DFT results

According to r2SCAN, the cerium osmium boride CeOs2B2 (Fddd) (remark: the magnetic order is undecided) has a maximum magnetic moment on an individual atom of 0.54 μ_B, a spontaneous magnetization of 0.07 T, an absolute DOS spin polarization at EF of 66 % and an energy of the lowest non-ferromagnetic order relative to the ferromagnetic state of 2 meV per magnetic atom.

At the r2SCAN0 level, the lithium actinium manganese oxide LiAc3MnO6 (R-3c) shows a maximum magnetic moment on an individual atom of 4.35 μ_B, a spontaneous magnetization of 0.00 T and an energy of the lowest non-ferromagnetic order relative to the ferromagnetic state of -1 meV per magnetic atom.

At the r2SCAN level, Sn3Ta7O20 (C2/c) (remark: the magnetic order is undecided) shows a maximum magnetic moment on an individual atom of 0.10 μ_B, a spontaneous magnetization of 0.03 T, an absolute DOS spin polarization at EF of 60 % and an energy of the lowest non-ferromagnetic order relative to the ferromagnetic state of 2 meV per magnetic atom.

At the r2SCAN level, full-Heusler Co2TiGe shows a maximum magnetic moment on an individual atom of 1.20 μ_B, a spontaneous magnetization of 0.48 T, an absolute DOS spin polarization at EF of 100 % and an energy of the lowest non-ferromagnetic order relative to the ferromagnetic state of 141 meV per magnetic atom. When Co2TiGe (Fm-3m) is measured, the saturation moment per atom is 0.485 μB (L2_1 Heusler, 5 K, SQUID magnetometry).

According to r2SCAN, Fe3Co intermetallic (P4/mmm) has a maximum magnetic moment on an individual atom of 2.87 μ_B, a spontaneous magnetization of 2.48 T, an absolute DOS spin polarization at EF of 18 % and an energy of the lowest non-ferromagnetic order relative to the ferromagnetic state of 220 meV per magnetic atom. Measurements on Fe3Co (phase not stated) find a saturation magnetisation of 2.504 T (298 K).

According to r2SCAN, Li15FeO7N (Cm) has a maximum magnetic moment on an individual atom of 2.95 μ_B, a spontaneous magnetization of 0.00 T and an energy of the lowest non-ferromagnetic order relative to the ferromagnetic state of -10 meV per magnetic atom.

According to r2SCAN+U, the manganese indium fluoride MnInF3 (Pm-3m) has a maximum magnetic moment on an individual atom of 4.25 μ_B, a spontaneous magnetization of 0.00 T and an energy of the lowest non-ferromagnetic order relative to the ferromagnetic state of -26 meV per magnetic atom.

According to r2SCAN+rVV10, V4ZnSb2 (I4/mcm) has a maximum magnetic moment on an individual atom of 1.93 μ_B, a spontaneous magnetization of 0.00 T, an absolute DOS spin polarization at EF of 0.00 % and an energy of the lowest non-ferromagnetic order relative to the ferromagnetic state of -169 meV per magnetic atom.

At the r2SCAN level, the calcium iridium oxide CaIrO4 (P21) shows a maximum magnetic moment on an individual atom of 0.82 μ_B, a spontaneous magnetization of 0.00 T, an absolute DOS spin polarization at EF of 0.00 % and an energy of the lowest non-ferromagnetic order relative to the ferromagnetic state of -55 meV per magnetic atom.

At the r2SCAN level, double perovskite Ba2NiMoO6 (Fm-3m) shows a maximum magnetic moment on an individual atom of 1.66 μ_B, a spontaneous magnetization of 0.00 T and an energy of the lowest non-ferromagnetic order relative to the ferromagnetic state of -27 meV per magnetic atom. In the lab, it shows an ordered moment of 2.04 μB (for Ni, by neutron diffraction, on a powder).

At the r2SCAN level, LaMnSi (P4/nmm) shows a maximum magnetic moment on an individual atom of 3.64 μ_B and an energy of the lowest non-ferromagnetic order relative to the ferromagnetic state of -146 meV per magnetic atom. In experiments on it, the ordered moment is 3.27 μB (powder, for Mn, 1.4 K, neutron diffraction).

At the r2SCAN level, Mo2CoGa3 (P4132) (remark: the magnetic order is undecided) shows a maximum magnetic moment on an individual atom of 0.25 μ_B, a spontaneous magnetization of 0.03 T, an absolute DOS spin polarization at EF of 10 % and an energy of the lowest non-ferromagnetic order relative to the ferromagnetic state of 0.0 meV per magnetic atom.

At the r2SCAN level, Mn2WAl (Fm-3m) shows a maximum magnetic moment on an individual atom of 3.23 μ_B, a spontaneous magnetization of 1.05 T, an absolute DOS spin polarization at EF of 4 % and an energy of the lowest non-ferromagnetic order relative to the ferromagnetic state of 117 meV per magnetic atom.

At the r2SCAN level, Ti5CoSb2 (I4/mcm) shows a maximum magnetic moment on an individual atom of 0.88 μ_B, a spontaneous magnetization of 0.23 T, an absolute DOS spin polarization at EF of 1 % and an energy of the lowest non-ferromagnetic order relative to the ferromagnetic state of 5 meV per magnetic atom.

At the r2SCAN level, ScNiPd4Pt8 intermetallic (P-1) shows a maximum magnetic moment on an individual atom of 1.21 μ_B, a spontaneous magnetization of 0.16 T, an absolute DOS spin polarization at EF of 16 % and an energy of the lowest non-ferromagnetic order relative to the ferromagnetic state of 22 meV per magnetic atom.

At the r2SCAN+U level, the potassium molybdenum oxide K3Mo2O8 (C2/c) (remark: the magnetic order is undecided) shows a maximum magnetic moment on an individual atom of 0.44 μ_B, a spontaneous magnetization of 0.05 T and an energy of the lowest non-ferromagnetic order relative to the ferromagnetic state of 0.0 meV per magnetic atom.